- orthorhombic CdSeTeZn in Pmm2, -2% biaxial strain in the (001) plane: HSE06@PBE calculated smallest direct gap 1.466 eV
- hawleyite (cadmium sulfide), +4.5% shear strain between [001] and [110]: HSEsol calculated smallest direct gap 1.938 eV; vs expt.: unstrained CdS (sphalerite, F-43m): band gap 2.42 eV (298 K)
- Be3ZnSe4 in P-43m: HSE06+D3(BJ) calculated smallest direct gap 3.622 eV
- half-Heusler FeSbTa, +1.5% uniaxial strain along [110]: DFT-HSE06 calculated smallest direct gap 2.508 eV
- orthorhombic MoO9W2 in Cmmm, +2% uniaxial strain along [010], other dimensions held: HSE06@PBE calculated smallest direct gap 2.537 eV
- monoclinic AlGa2In3N6 in Cm, +3.6% shear strain between [001] and [010]: HSE06@PBE calculated smallest direct gap 1.508 eV
- tetragonal AsIn2P in P-4m2: GW (G0W0@PBE) calculated smallest direct gap 0.783 eV
- trigonal C8GeSi7 in P3m1: RPBE calculated smallest direct gap 3.285 eV
- rhombohedral thallium arsenic selenide in R3m: TPSS calculated smallest direct gap 0.571 eV; vs expt.: band gap 1.3 eV
- monoclinic Cs2PbSe3 in C2/m, at 6 GPa: GLLB-SC calculated smallest direct gap 0.551 eV
- monoclinic HfN8Si5 in Pm: DFT-PBE calculated smallest direct gap 2.995 eV
- orthorhombic AsNbO4 in Cmcm: DFT-HSE06 calculated smallest direct gap 2.329 eV
- cubic titanium dioxide in Fd-3m: DFT-HSE06 calculated smallest direct gap 5.068 eV; vs expt.: TiO2 (anatase, I41/amd): smallest direct gap 3.5 eV
- hexagonal C2HfSi in P63mc: PBE0@PBE calculated smallest direct gap 2.518 eV
- AlF3 in Pm-3m, +0.75% biaxial strain in the (111) plane: DFT-PBE calculated smallest direct gap 8.390 eV; vs expt.: unstrained AlF3 (R-3c): band gap 11.0 eV (approximate value)
- trigonal MoS3SeW in P3m1, +6.75% shear strain between [1-100] and [11-20]: DFT-r2SCAN calculated smallest direct gap 1.727 eV
- tetragonal Ag2GePbSe4 in I-4: DFT-HSE06 calculated smallest direct gap 1.546 eV
- orthorhombic GeMgO5Ti in Amm2: DFT-PBE calculated smallest direct gap 2.928 eV
- tetragonal hafnium germanate in P-421m, +2.4% biaxial strain in the (001) plane: DFT-PBEsol calculated smallest direct gap 2.266 eV
- BiSb3Se6, sheet, +1.5% biaxial strain in its plane: HSE06@PBE calculated smallest direct gap 1.267 eV
- rhombohedral antimony trisulfide in R-3m: DFT (LDA) (remark: doubtful: the gap is so narrow that the bands may be crossed or inverted) calculated smallest direct gap 0.113 eV; vs expt.: Sb2S3 (Pnma): smallest direct gap 1.72 eV (single crystal, direct, optical absorption)
- rhombohedral LiNaNb2O6 in R3: PBE0 calculated smallest direct gap 5.374 eV
- zinc-blende gallium nitride: DFT-HSE06 calculated smallest direct gap 2.597 eV; vs expt.: band gap 3.23 eV (β, 300 K, direct)
- orthorhombic bismuth selenide in Pnma, at 1.5 GPa: r2SCAN+rVV10 calculated smallest direct gap 1.081 eV; vs expt.: Bi2Se3 (trigonal layered, R-3m) at ambient pressure: band gap 0.2 eV (optical measurement)
- tetragonal hafnium titanate in P-4m2: DFT-r2SCAN calculated smallest direct gap 2.904 eV
- cubic bismuth chloride in Pm-3m, +1% biaxial strain in the (001) plane: PBE+D3 calculated smallest direct gap 1.111 eV
- monoclinic Ba2LaO6Ta in C2/m: HSE06@PBE calculated smallest direct gap 5.584 eV
- alpha-PbO2-type tin dioxide: DFT-HSE06 calculated smallest direct gap 2.661 eV; vs expt.: SnO2 (Pbcn): band gap 3.74 eV (film, optical transmission)
- Ag2HfWO6 in C2: DFT-PBE calculated smallest direct gap 1.404 eV
- delafossite copper indium oxide, +0.75% biaxial strain in the (11-20) plane: HSEsol calculated smallest direct gap 2.481 eV
- LuYAl2O6 in Fm-3m, at 8 GPa: rev-vdW-DF2 calculated smallest direct gap 2.961 eV
- orthorhombic O16Pb3Sn9 in C222: PBE0 calculated smallest direct gap 1.790 eV